- CsK2Cl3 (P-3m1): N12 (remark: without LO-TO splitting) top zone-centre optical mode 172 cm⁻¹
- ScGaAl2N4 (P2/m): PBEsol on HSE06 bands+SOC direction-averaged μe at 300 K 539.4 cm2/V·s, μp at 300 K (isotropic average) 112.3 cm2/V·s
- rock-salt NaCl (Fm-3m): PBEsol isotropic average of the lattice thermal conductivity tensor at 300 K 5.550 W/m-K, Tr(κL)/3 at 300 K with zero isotopic mass variance 5.658 W/m-K [expt.: thermal conductivity = 6.4 W/(m K) (rock salt, 298 K)]
- fluorite-type barium difluoride, under biaxial strain of -0.8% in the (110) plane: LMBJ computed energy gap 9.98 eV [expt.: unstrained BaF2 (Fm-3m): band gap = 10.6 eV (probably a direct gap, at 298 K, by two-photon absorption)]
- rhombohedral VSnO2 (R-3m): SevenNet-l3i5 (machine-learned potential) compression modulus 83 GPa
- monoclinic ordered W0.5Mo0.5Al (Pm), at the lattice parameters of WMoNi2: LDA electronic density of states near the Fermi level (within about 0.2 eV) 0.450 states/eV per atom
- Ge3Si (Pmma), -3% biaxial strain in the (010) plane: r2SCAN min. optical phonon freq. at Γ (imag. as negative) 73.90 cm⁻¹
- rhombohedral Ta2GaB (R3m), at the lattice parameters of Ta2GaC: r2SCAN min. optical phonon freq. at Γ (imag. as negative) 118.0 cm⁻¹
- tetragonal ScAgS2 (P-421m): PET-OMAD-S (machine-learned potential) heat of formation -1.25 eV per atom
- tetragonal Al4NP2Sb (P-4m2): HSE06 ΘD (elastic) 478.9 K
- cadmoselite (cadmium(II) selenide), under biaxial strain of +2% in the (10-10) plane: HSE06 computed energy gap 1.41 eV [expt.: unstrained CdSe (hexagonal, P63mc): band gap = 1.74 eV]
- orthorhombic ZnAlNO (Pca21): AK13 computed minimum direct band gap 3.381 eV